{"formula": "LuNiGe2", "sg": "Cmcm", "xc": "r2SCAN", "magnetic moment per atom [μ_B/atom]": 0.00}
{"formula": "Th2NF5", "sg": "I41/amd", "xc": "r2SCAN+rVV10", "magnetic moment per atom [μ_B/atom]": 0.00}
{"formula": "Rb3Au3Sb2", "sg": "R-3m", "xc": "HSEsol", "magnetic moment per atom [μ_B/atom]": 0.00}
{"formula": "Fr2LiCeF6", "sg": "Fm-3m", "xc": "r2SCAN+U", "remark": "the magnetic order is undecided", "magnetic moment per atom [μ_B/atom]": 0.10}
{"formula": "MnNiSi", "sg": "P-62m", "lab value": "MnNiSi (Pnma): net moment = 0.873 μB/atom", "xc": "PBE", "magnetic moment per atom [μ_B/atom]": 0.99}
{"formula": "U4Rh7Sb6", "sg": "Im-3m", "xc": "PBE", "magnetic moment per atom [μ_B/atom]": 0.60}
{"formula": "KNaCoO3", "sg": "Cmcm", "xc": "r2SCAN+U", "magnetic moment per atom [μ_B/atom]": 0.00}
{"formula": "PbBi2Se4", "sg": "R-3m", "xc": "PBE", "magnetic moment per atom [μ_B/atom]": 0.00}
{"formula": "Ga2VSe4", "sg": "P-3m1", "xc": "r2SCAN+rVV10", "magnetic moment per atom [μ_B/atom]": 0.00}
{"formula": "rocksalt GdS", "xc": "r2SCAN+rVV10", "magnetic moment per atom [μ_B/atom]": 0.00}
{"formula": "MoP", "sg": "P-6m2", "xc": "PBE", "magnetic moment per atom [μ_B/atom]": 0.00}
{"formula": "PdPtBe2", "sg": "P21", "xc": "r2SCAN", "magnetic moment per atom [μ_B/atom]": 0.00}
{"formula": "La2YZr2Si4", "sg": "P21/c", "xc": "r2SCAN", "magnetic moment per atom [μ_B/atom]": 0.18}
{"formula": "MnPt", "sg": "P4/mmm", "xc": "r2SCAN", "magnetic moment per atom [μ_B/atom]": 0.00}
{"formula": "Ag2PSe3", "sg": "P-1", "xc": "r2SCAN+D4", "magnetic moment per atom [μ_B/atom]": 0.00}
{"formula": "KHf2Se6", "sg": "Immm", "xc": "r2SCAN", "magnetic moment per atom [μ_B/atom]": 0.00}
{"formula": "Ba3CuTaN4", "sg": "P4/nmm", "xc": "r2SCAN", "magnetic moment per atom [μ_B/atom]": 0.00}
{"formula": "HfW4Re3Os2", "sg": "P4/mmm", "xc": "r2SCAN", "magnetic moment per atom [μ_B/atom]": 0.00}
{"formula": "Ir2BeAl", "sg": "Fm-3m", "xc": "r2SCAN", "magnetic moment per atom [μ_B/atom]": 0.00}
{"formula": "Sr3Co2O5(OH)2", "sg": "P-1", "xc": "r2SCAN+rVV10", "magnetic moment per atom [μ_B/atom]": 0.00}
{"formula": "La2CuI2", "sg": "R-3m", "xc": "r2SCAN+D3", "magnetic moment per atom [μ_B/atom]": 0.20}
{"formula": "Sc2Fe3Ir", "sg": "R-3m", "xc": "r2SCAN", "magnetic moment per atom [μ_B/atom]": 1.10}
{"formula": "SrCrCl4", "sg": "I4/mcm", "xc": "r2SCAN+rVV10", "magnetic moment per atom [μ_B/atom]": 0.00}
{"formula": "SrAuBi", "sg": "F-43m", "xc": "r2SCAN", "magnetic moment per atom [μ_B/atom]": 0.00}
{"formula": "Pt2SeBr2", "sg": "Immm", "xc": "r2SCAN+rVV10", "magnetic moment per atom [μ_B/atom]": 0.00}
{"formula": "simple cubic As", "xc": "r2SCAN+rVV10", "magnetic moment per atom [μ_B/atom]": 0.00}
{"formula": "NaMn2N3", "sg": "C2/m", "xc": "r2SCAN", "remark": "the magnetic order is undecided", "magnetic moment per atom [μ_B/atom]": 0.00}
{"formula": "RbAlMo2O8", "sg": "P-3", "xc": "r2SCAN", "magnetic moment per atom [μ_B/atom]": 0.00}
{"formula": "Cu3BS3", "sg": "R-3", "xc": "HSE06", "magnetic moment per atom [μ_B/atom]": 0.00}
{"formula": "Hf2TaNi4", "sg": "I4/mmm", "xc": "r2SCAN", "magnetic moment per atom [μ_B/atom]": 0.00}
{"formula": "Rb3KSe2", "sg": "R-3m", "xc": "r2SCAN", "magnetic moment per atom [μ_B/atom]": 0.00}
{"formula": "Cs3Ta2Te6", "sg": "Cmmm", "xc": "PBE", "magnetic moment per atom [μ_B/atom]": 0.00}